Within DFT-r2SCAN, NdTiNbO6 (P2_12_12_1) is found to have a volume of 12.3 A^3/atom. Within DFT-r2SCAN, SrCa(TeO3)2 (P21/m) is found to have a volume of 16.2 A^3/atom. Within r²SCAN+rVV10, Ca3MgN (P63/mmc) is found to have a volume of 27.3 A^3/atom. Within DFT-r2SCAN, HfAuGa (F-43m) is found to have a volume of 20.0 A^3/atom. LiCa2LuSe4 (Cmmm) was studied in r²SCAN+rVV10, where its volume equals 24.2 A^3/atom. Ca4GeS5 (Imm2) was studied in DFT-HSE06, where its volume equals 22.8 A^3/atom. tin(II) iodide (SnI2) (I4_1/amd) was studied in r²SCAN+rVV10, where its volume equals 41.1 A^3/atom. Cs2Au (Pnma) was studied in DFT-PBE, where its volume equals 53.4 A^3/atom. TlThNS (P-3m1) was studied in DFT-HSE06, where its volume equals 24.3 A^3/atom. Within r²SCAN+rVV10, AcCl3 (P63/m) is found to have a volume of 28.6 A^3/atom. In the lab, it shows a volume of 28.74 Å³/atom (diffraction). Na4BaBi2 (R-3m) was studied in r²SCAN+rVV10, where its volume equals 32.6 A^3/atom. BaI3Br (P2_1) was studied in r²SCAN+rVV10, where its volume equals 42.6 A^3/atom. Within DFT-r2SCAN, ThSi2-type yttrium disilicide (I4_1/amd) is found to have a volume of 19.2 A^3/atom. In the lab, YSi2 (P6/mmm) shows a volume of 17.53 Å³/atom (diffraction). Li2VO3 (Cmcm) was studied in r²SCAN+U, where its volume equals 10.0 A^3/atom. Within DFT-HSE06, BiGeSbO6 (P312) is found to have a volume of 12.7 A^3/atom. Within DFT-r2SCAN, La2In (Cmmm) is found to have a volume of 32.4 A^3/atom. Within DFT-r2SCAN, Ti4Mo3Zn (Im-3m) is found to have a volume of 15.5 A^3/atom. Within DFT-r2SCAN, Y2ZnO4 (I4/mmm) is found to have a volume of 12.6 A^3/atom. gallium selenide (GaSe) (P-3m1) was studied in r²SCAN+rVV10, where its volume equals 24.6 A^3/atom. In experiments on GaSe (P63/mmc), the volume is 24.24 Å³/atom (diffraction). Li2AgSi (F-43m) was studied in DFT-r2SCAN, where its volume equals 14.3 A^3/atom. Within r²SCAN+rVV10, 2H-molybdenum diselenide (P6_3/mmc) is found to have a volume of 20.6 A^3/atom. Within DFT-r2SCAN, TlAuS2 (I-42d) is found to have a volume of 25.5 A^3/atom. Within DFT-r2SCAN, zinc thioaluminate (ZnAl2S4) (I-42m) is found to have a volume of 20.7 A^3/atom. As measured, ZnAl2S4 (Fd-3m) has a volume of 17.88 Å³/atom (diffraction). Within HSE06+D3, mercury(II) bromide iodide (HgIBr) (Cmc2_1) is found to have a volume of 34.5 A^3/atom. Within r²SCAN+rVV10, CaIrN (P4_2/mmc) is found to have a volume of 16.3 A^3/atom. YbOs4Sb12 (Im-3) was studied in DFT-r2SCAN, where its volume equals 24.1 A^3/atom. Within DFT-r2SCAN, LuMgPd2 (P4/mmm) is found to have a volume of 17.9 A^3/atom. GeSb2Se3S (R3m) was studied in r²SCAN+rVV10, where its volume equals 25.0 A^3/atom. Within DFT-r2SCAN, lithium zirconium nitride (Li2ZrN2) (P-3m1) is found to have a volume of 10.2 A^3/atom. Within DFT-r2SCAN, Mg3In (Fm-3m) is found to have a volume of 22.2 A^3/atom. Within DFT-PBEsol, LiMgTi2N (P3m1) is found to have a volume of 15.5 A^3/atom. CsPt3PbBi2 (R-3m) was studied in DFT-r2SCAN, where its volume equals 32.6 A^3/atom.